Simulation summary

| formula | space group | system | theory | remark | computed band-gap energy [eV] | experiment |
|---|---|---|---|---|---|---|
| In4AlP4As | R3m | -1% biaxial strain in the (11-20) plane | mBEEF | - | 1.1 | - |
| HfZr₂Se₆ | P3̄1m | P-31m order with 33% unlike pairs | r²SCAN0 | - | 2.0 | - |
| W₃MoO₁₂ | I4mm | - | evGW0@PBEsol | - | 1.4 | - |
| Pb₃Te₂Br₂ | C2/m | - | GLLB-SC | - | 2.1 | - |
| HfZrRh₄ | F4̄3m | - | HSE12s+SOC | - | 0.0 | - |
| La₂Ir₃AlSi₄ | P4̄m2 | at 1.5 GPa | BEEF-vdW | - | 0.0 | - |
| FeBiO₄ | I4₁/a | at 6 GPa | r²SCAN-L | - | 0.0 | - |
| Ce₂NiRh₅B₂ | I4/mmm | - | PBEsol | - | 0.0 | - |
| VPd₃ | P6₃/mmc | +1.5% biaxial strain in the (0001) plane | PBEsol | - | 0.0 | - |
| BeZn₃Se₄ | P4̄3m | +3% uniaxial strain along [001], other dimensions held | MS-B86bl | - | 2.0 | - |
| Ge₄SiC | P3m1 | -3% biaxial strain in the (0001) plane | r2SCAN | - | 0.0 | - |
| PtHgF₆ | R3̄ | - | PBE0 | - | 4.5 | - |
| MgCd₅SeTe₅ | P3m1 | on the lattice of MgZn5SeTe5 | SCAN0 | - | 2.8 | - |
| cubic BaFeO3 | Pm-3m | -1.2% uniaxial strain along [111] | HSE06 | - | 0.0 | - |
| Ti₃S₄SeTe | P3m1 | at 4 GPa | GFN1-xTB (tight binding) | doubtful: it relaxed to a cell whose proportions differ from the given one's by over 8% | 0.0 | - |
| Co2AgCu3Al2 | R3m | - | PBEsol | - | 0.0 | - |
| Cs₅CuAs₂ | R3̄m | - | r2SCAN | - | 1.1 | - |
| Ca₂CdSbBi | Cmc2₁ | - | revM06 | - | 1.9 | - |
| Mg₆RhPt₅ | Cmmm | -4.5% uniaxial strain along [010] | r2SCAN | - | 0.0 | - |
| Cd4Te2SSe | Cm | - | PBEsol | - | 0.4 | - |
| FeCo₄Cu₃ | Pmmm | +3% biaxial strain in the (100) plane | r²SCAN-L | - | 0.0 | - |
| Pd5In | C2/m | on the lattice of Pd5Ag | rMS-RPBEl | - | 0.0 | - |
| LiH₃O₂ | C2/m | - | r²SCAN+D4 | - | 5.6 | - |
| NaAl₂S₃I | Cm | - | TASK | - | 4.0 | - |
| C₂H₈MgN₂O₄S₂ | P2₁/c | at 4 GPa | HSEsol | - | 5.2 | - |
| GeAs₄S₇ | P3̄m1 | on the lattice of GeSb4S7 | r²SCAN+rVV10 | - | 0.2 | - |
| beta-manganese dioxide | - | +1.5% biaxial strain in the (001) plane | HSE06 | - | 1.6 | unstrained MnO2 (P42/mnm): band gap 0.26 eV (powder) |
| pyrite-type GeN₂ | - | - | HSEsol | - | 3.8 | - |
| barium zincate (BaZnO₂) | P3₁21 | -2.4% biaxial strain in the (10-10) plane, other dimensions held | mBJ | - | 4.3 | - |
| KBiZr₂O₆ | R3 | - | BEEF-vdW | - | 3.5 | - |
| Sn2PtS3Se3 | P3m1 | - | HSE06+D3 | - | 1.0 | - |
| HfNi2Ru4Zn | Amm2 | -1.5% biaxial strain in the (001) plane | HSEsol | - | 0.0 | - |